Simulation summary

[N12] Y2Sc3GaN6 (C2/m): bulk modulus = 188 GPa
[BEEF-vdW] ordered In0.5Ga0.5S (C2/m): bulk modulus = 23 GPa
[r2SCAN+rVV10] ordered AlSiTe0.25Se0.75 (Pm): bulk modulus = 37 GPa
[MACE-MPA-0 (machine-learned potential)] ordered SrPbSi0.5Ge0.5 (Pmn21): bulk modulus = 38 GPa
[PET-OMAD-S (machine-learned potential)] Sc4As2PS (Imma): bulk modulus = 90 GPa
[SevenNet-l3i5+D3(BJ) (machine-learned potential)] RbNaPtC6N6 (P312): bulk modulus = 17 GPa
[LDA] ScRhCu2 (I4/mmm): bulk modulus = 175 GPa
[MACE-MPA-0 (machine-learned potential)] Ba5Sr2Au2 (P-3m1): bulk modulus = 10 GPa
[PET-MAD-S 1.6+D3(BJ) (machine-learned potential)] GaSe (Cm): bulk modulus = 33 GPa; vs experiment: GaSe (P-6m2): bulk modulus = 35.5 GPa (synchrotron X-ray diffraction in a diamond anvil cell)
[SevenNet-0+D3(BJ) (machine-learned potential)] CdHg5O6 (P-1): bulk modulus = 47 GPa
[PET-MAD-S 1.6 (machine-learned potential)] PdSnTe4 (P21/c): bulk modulus = 42 GPa
[PET-OMAD-S (machine-learned potential)] TaRh2Al (P4/mmm): bulk modulus = 214 GPa
[PET-OMAD-S+D3(BJ) (machine-learned potential)] MgCu2SiSTe3 (Cm): bulk modulus = 63 GPa
[r2SCAN] Ca2TeF2 (Fmmm): bulk modulus = 60 GPa
[MACE-MPA-0+D3(BJ) (machine-learned potential)] Li2AgI3 (Cmc21): bulk modulus = 21 GPa
[PET-MAD-S 1.6 (machine-learned potential)] ZrRuAl (Cmcm): bulk modulus = 145 GPa